When trigonal Na$_2$SO$_3$ (space group P$\bar{3}$) is calculated with r2SCAN+rVV10, the net spin moment is 0.0 μB per atom.
We ran r2SCAN+rVV10 on hexagonal La$_{10}$Sb$_3$Te$_3$ (space group P$\bar{6}$2m) and found that its net spin moment is 0.0 μB per atom.
We ran r2SCAN+U on monoclinic ordered Ba$_{0.2}$Sr$_{0.8}$O (space group C2/m) and found that its computed minimum direct band gap is 3.45 eV.
We ran r2SCAN on Pr3PdPt8 (space group R3m) and found that its degree of elongation of the equilibrium particle shape is 1, its Wulff shape flatness is 1.065, its area fraction of the dominant facet family in the Wulff shape is 26 %, its surface energy weighted by Wulff facet area fractions is 1.50 J/m^2 and its formation energy of a 5 nm nanoparticle is -0.738 eV atom⁻¹.
We ran r2SCAN+rVV10 on tetragonal La$_4$Bi$_2$O (space group P4/nmm) and found that its degree of elongation of the equilibrium particle shape is 1, its Wulff shape flatness is 1.27, its area fraction of the dominant facet family in the Wulff shape is 30 %, its surface energy weighted by Wulff facet area fractions is 0.81 J/m^2, its formation energy of a 5 nm nanoparticle is -1.445 eV atom⁻¹ and its Wulff shape sphericity Ψ is 0.92.
We ran r2SCAN on the tetragonal Ti$_4$TaAl$_3$ (211) surface (space group I4/mcm) and found that its WF is 3.6 eV.
When trigonal Na$_2$Ag$_4$In$_3$ (space group P$\bar{3}$m1) is calculated with r2SCAN, the density is 7.39 g/cm^3, the energy relative to competing phases is 73 meV per atom, the cohesive energy per atom is 2.39 eV atom⁻¹ and the electronic DOS g(E$_F$) is 0.29 per eV per atom.
When orthorhombic K$_2$Mg$_3$SiP$_4$ (space group C222) is calculated with HSE06, the computed E$_{gap}$ is 2.0 eV.
When rhombohedral NiGe(BO$_3$)$_2$ (space group R$\bar{3}$) is calculated with r2SCAN, the shear modulus μ is 112 GPa and the Young modulus is 282 GPa.
We ran r2SCAN on orthorhombic BaTi$_2$O$_5$ (space group Cmce) and found that its mean atomic volume is 13 A^3/atom. As measured, BaTi2O5 (C2) has a volume of 12.70 Å³/atom (293 K, diffraction).
When the (310) surface of Hf4ZrN5 (space group I4/m) is calculated with PBEsol, the surface energy is 1.7 J/m^2.
We ran PBEsol on monoclinic Ca$_2$CrNbO$_6$ (space group P2$_1$/c) and found that its shear modulus μ is 99 GPa and its Young modulus is 252 GPa.
We ran PBEsol on orthorhombic Ba$_3$In$_2$Sn$_3$ (space group Cmcm) and found that its net spin moment is 0.0 μB per atom.
When orthorhombic Sc$_2$Al$_3$ (space group Fdd2) is calculated with r2SCAN+rVV10, the K$_0$ is 84 GPa.
When the tetragonal ZnBeO$_2$ (110) surface (space group I$\bar{4}$2d) (sites: 1) is calculated with the study of adsorption in the RPA (on RPBE's orbitals and r2SCAN's structures), the H adsorption energy (RPA) is 1.13 eV.
We ran PBEsol on the orthorhombic Co$_2$NiGe$_2$ (011) surface (space group Pmma) (no spin) and found that its surface energy is 2.0 J/m^2.